Calculated properties

## intermetallic MoCrCoIr (space group Pmmm)
r²SCAN results
quadrupole coupling size (Cr): 3.54 MHz
highest NQR line (Cr): 1.79 MHz
field gradient Vzz (Co): -2.11 ×10²¹ V/m²
field gradient's asymmetry (Co): 0.96
quadrupole coupling size (Co): 21.4 MHz
highest NQR line (Co): 4.13 MHz

## Ta4Ru5Zn (space group P4/mmm)
r²SCAN results
shear modulus: 72.5 GPa
Young's modulus: 198 GPa
Poisson ratio: 0.37
density: 14 g/cm³
hydrostatic bulk modulus: 245 GPa
universal anisotropy index: 1.3

## intermetallic YPdIn₅ (space group P4/mmm)
r²SCAN results
mean Bader basin volume (Y): 17.0 Å³
mean Bader basin volume (Pd): 21.4 Å³
mean Bader basin volume (In): 25.0 Å³

## titanium vanadium carbide Ti₂V₃C₄ (space group C2/m)
r²SCAN results
plasma frequency: 2.96 eV
rms Fermi velocity: 2.81 ×10⁵ m/s
resistivity times mean free path: 17.2 ×10⁻¹⁶ Ω m²
lowest plasma frequency: 2.68 eV
highest plasma frequency: 3.22 eV
resistivity times mean free path along best axis: 15.9 ×10⁻¹⁶ Ω m²

## intermetallic La₂Zn (space group Pnma)
r²SCAN results
mean Bader charge (La): 0.79 e
mean Bader charge (Zn): -1.58 e

## intermetallic Ca₅Hg₃ (space group I4/mcm)
r²SCAN results
colour CIELAB (L*): 88
colour CIELAB (a*): 0.00
colour CIELAB (b*): -1
colour CIELAB (C*): 1

## yttrium nickel ruthenium silicide YNiRuSi₂ (space group I-4m2)
r²SCAN results
electrons per atom (filled shells, Si 3p): 2.9
band centre from the Fermi level (filled shells, Si 3p): -3.87 eV

## BiSn3Te6 (space group P21/m)
r2SCAN+rVV10 results
mean Bader basin volume (Bi): 26.8 Å³
mean Bader basin volume (Sn): 23.3 Å³
mean Bader basin volume (Te): 40.7 Å³

## zeta-V₂O₅ (space group C2/m)
r2SCAN shifted to the HSE06 gap results
onset of direct absorption at 1 per μm: 3.28 eV
calculated onset above band gap: 0.43 eV
onset of direct absorption at 10 per μm: 3.40 eV
direct absorption at 589 nm: 0.00 per μm
efficiency of an ideal solar cell 0.5 μm thick by direct absorption: 2.0 %

## brannerite-type MgV₂O₆
r²SCAN results
mean Bader charge (Mg): 1.78 e
mean Bader charge (V): 2.32 e
mean Bader charge (O): -1.07 e

## Ag5 Br2 Cl4 Li1 (space group Amm2)
r2SCAN+rVV10 results
mean Bader charge (Li): 0.90 e
mean Bader charge (Ag): 0.55 e
mean Bader charge (Br): -0.49 e
mean Bader charge (Cl): -0.66 e

## intermetallic MgPt₃ (space group I4/mmm)
r²SCAN results
energy of formation: -0.60 eV/atom
measured: MgPt3 (Pm-3m): formation enthalpy = -0.4612 eV/atom (powder, 298 K, solution calorimetry in tin)

## C4H5O3F3 (space group P-1)
r2SCAN+rVV10 results
mean Bader charge (C): 1.04 e
mean Bader charge (H): 0.30 e
mean Bader charge (O): -1.21 e
mean Bader charge (F): -0.68 e

## scandium iridium silicide ScIr₂Si₂ (space group P4/nmm)
r²SCAN results
permittivity at 633 nm (ε1): 1.7
permittivity at 633 nm (ε2): 17

## ordered CdTe₀.₂₅Se₀.₇₅ (space group P-43m)
r2SCAN+rVV10 results
elastic constant (C11): 61.3 GPa
elastic constant (C12): 45.5 GPa
elastic constant (C44): 20.6 GPa

## C₁₄H₁₀Cl₃NO₄ (space group C2)
r2SCAN+rVV10 results
energy above hull: 233 meV/atom
cohesive energy: 5.06 eV/atom
density: 1.68 g/cm³

## lithium scandium tin germanide Li₃Sc₃SnGe₂ (space group P-62m)
r²SCAN results
energy of formation: -0.72 eV/atom

## lanthanum molybdenum fluoride LaMoF₆ (space group C2/m)
r2SCAN+U results
Curie temperature: 1.4 K
mean field temperature: 1.9 K
Curie Weiss temperature: 1.9 K
magnon bandwidth: 0.61 meV
spin wave stiffness: 1.3 meV Å²
exchange stiffness: 0.01 pJ/m

## magnesium hafnium tin carbide MgHf₄SnC₂ (space group P-6m2), 119Sn Mössbauer spectroscopy
r²SCAN results
isomer shift against CaSnO3 or SnO2 (Sn): 2.02 mm/s
quadrupole splitting (Sn): 2.49 mm/s
field gradient Vzz (Sn): -30.0 ×10²¹ V/m²
field gradient's asymmetry (Sn): 0.00

## lanthanum molybdenum oxide La₃MoO₇ (space group Cmcm)
HSE results
calculated least direct gap: 1.45 eV

## Ag1 As1 O6 Pt1 (space group P-31c)
r²SCAN results
field gradient Vzz (O): -13.4 ×10²¹ V/m²
field gradient's asymmetry (O): 0.24
quadrupole coupling size (O): 8.32 MHz
highest NQR line (O): 2.47 MHz

## Sr7Sb3N2 (space group I4/mmm)
r2SCAN+rVV10 results
shear modulus: 28.5 GPa
Young's modulus: 71.0 GPa
Poisson ratio: 0.24
density: 4.72 g/cm³
hydrostatic bulk modulus: 46.3 GPa
universal anisotropy index: 0.07

## intermetallic Y₃Ni (space group Pnma)
r²SCAN results
remark: metallic, and in good metals electrons carry most of the heat
bulk over shear modulus: 2.62
longitudinal sound speed: 3.93 km/s
transverse sound speed: 1.98 km/s
mean sound speed: 2.22 km/s
Debye temperature: 221 K
minimum lattice thermal conductivity: 0.49 W/(m K)
measured: Debye temperature = 219 K (cementite Fe3C-type orthorhombic, ceramic, calorimetric, low-temperature heat capacity fit)

## MnRhO4 (space group Cmmm)
r2SCAN+U results
states at the Fermi level: 0.30 per eV per atom

## intermetallic YPd₄Ag (space group F-43m)
r²SCAN results
plasma frequency: 4.41 eV
rms Fermi velocity: 4.21 ×10⁵ m/s
resistivity times mean free path: 11.8 ×10⁻¹⁶ Ω m²

## ZrGa2 (space group Imma)
r²SCAN results
energy of formation: -0.64 eV/atom

## Ag2 Cs1 Hf1 Rb1 Se4 (space group P2)
r2SCAN+rVV10 results
electron mass (at 2° from c): 0.33 m_e
electron mass (at 2° from the normal to the bc plane): 0.36 m_e
electron mass (along b): 0.44 m_e

## AmMo(PO4)2 (space group C2/m)
r2SCAN+U results
sizes of spin moments (with spin-orbit coupling, Am): 5.36 μB
sizes of spin moments (with spin-orbit coupling, Mo): 1.73 μB

## intermetallic Rh₂CuAl (space group Fm-3m)
r²SCAN results
shear modulus: 91.7 GPa
Young's modulus: 241 GPa
Poisson ratio: 0.31
density: 9.49 g/cm³
hydrostatic bulk modulus: 214 GPa
universal anisotropy index: 0.87

## As1 Fe1 P1 (space group Pmn2₁)
r²SCAN results
electrons per atom (filled shells, Fe 3d): 7.0
band centre from the valence band top (filled shells, Fe 3d): -1.50 eV
electrons per atom (filled shells, As 4s): 1.7
band centre from the valence band top (filled shells, As 4s): -10.83 eV
electrons per atom (filled shells, As 4p): 3.4
band centre from the valence band top (filled shells, As 4p): -3.62 eV

## intermetallic Sr₉In₄ (space group I4/m)
r²SCAN results
mean Bader charge (Sr): 1.15 e
mean Bader charge (In): -2.49 e

## Ba2 Co1 O6 Te1 (space group C2/m)
HSE results
calculated band gap: 3.37 eV